How well do first-principles methods describe Zr2Ru3Si4 (C2/c)?

### Band gap
| source | value | notes |
|---|---|---|
| r²SCAN | 0.00 eV | calculated |
| expt. | 0 eV | a metal, no gap |